Calculated properties

Task: estimate the HSE06+D3 result for a sheet of Bi2SSeI2 in Pm (2 layers) (remark: doubtful).
Answer: ionization potential 6.45 eV

Task: estimate the r2SCAN result for monoclinic Co-Ag-Cu-Ru compound Co₄Ag₄Cu₃Ru in Cm, #8.
Answer: formation energy 0.31 eV per atom

Task: estimate the LDA result for a (110) thin film of Ti-Nb compound TiNb (~14 Å thick, outermost Nb replaced by Fe).
Answer: net magnetic moment 0.08 μB per atom

Task: estimate the r2SCAN result for a substitutional O impurity at the Cl site (OCl) in rock-salt potassium chloride in Fm3̄m, #225 (6.25% O substitution).
Answer: lattice constant a 6.251 Å, mean distance from the doped site to its 6 nearest neighbours 2.973 Å and change in volume per atom -1.859 %

Task: estimate the r2SCAN result for a neutral Mo vacancy in Nb3Mo in P4/mmm (32-atom cell, Mo-rich).
Answer: formation energy 3.15 eV

Q: What does r2SCAN give for monoclinic As1 Mo1 Nb5 P7 Ta2 in Cm, #8 (near configuration)?
A: The shortest distance between the two Mo atoms is 3.211 Å.

Task: estimate the HSE06 result for Ge substituting for As (site 1 of 4) in In5GaAs4Sb2 in P3m1 (1 in 12) (remark: doubtful: it includes the strain energy of another functional's geometry).
Answer: substitution energy 1.35 eV

Q: What does r2SCAN give for a substitutional Cr impurity at the Ir site (CrIr) in hexagonal CaIrO₃ (calcium iridate) in P6₃22, #182 (substituted fraction x = 1/6)?
A: The lattice constant a is 5.477 Å, the lattice constant c is 5.152 Å, the mean distance from the doped site to its 6 nearest neighbours is 1.946 Å and the change in volume per atom is -0.881 %.

Q: What does r2SCAN give for Cd substituting for Sn in La3NiSn in P63/mmc (1 in 6)?
A: The density of states within about 0.4 eV of the Fermi level is 0.998 states/eV per atom.

Task: estimate the r2SCAN+rVV10 result for monoclinic MgV₂O₆ (magnesium metavanadate) in C2/c, #15.
Answer: volume 13.3 Å³ per atom
In the lab, MgV2O6 (C2/m) shows a volume of 11.28 Å³/atom (diffraction).

Q: What does r2SCAN give for the cubic Ti-Ta-Fe-Co compound TiTaFeCo(110) surface in F4̄3m, #216 (8.4-Å-thick slab) (remark: doubtful)?
A: The calculated band gap is 0.00 eV.

Q: What does PBEsol give for orthorhombic V-Ir compound V₃Ir₅ in Amm2, #38?
A: The density of states within about 0.4 eV of the Fermi level is 0.844 states/eV per atom, the shear modulus (Hill average) is 174.8 GPa, the Young's modulus (Hill average) is 444.9 GPa, the Poisson's ratio (Hill average) is 0.272, the longitudinal speed of sound in a polycrystal is 5.719 km/s and the transverse speed of sound in a polycrystal is 3.199 km/s.

Task: estimate the HSE06 result for the hexagonal V-Sn compound VSn(101̄0) surface in P6/mmm, #191 (12.5-Å-thick slab).
Answer: work function 4.08 eV

Task: estimate the r2SCAN result for trigonal Mn-Fe-Co compound Mn₂Fe₅Co in P3m1, #156.
Answer: lattice constant a 2.441 Å and lattice constant c 15.49 Å

Q: What does HSE06 give for tetragonal beryllium zinc sulfide BeZn₄S₅ in I4̄m2, #119?
A: The calculated band gap is 3.85 eV.

Task: estimate the revPBE0 result for a substitutional Co impurity at the Mg site (CoMg) in magnesium metasilicate post-perovskite (substituted fraction x = 1/6).
Answer: calculated widest gap near the Fermi level 5.852 eV, calculated gap between filled and empty levels 5.852 eV, net spin moment of the cell 3 μB and largest spin moment on one atom 2.703 μB
When undoped MgSiO3 (enstatite, Pbca) is measured, the band gap is 8.8 eV (300 K, normal-incidence specular reflectance).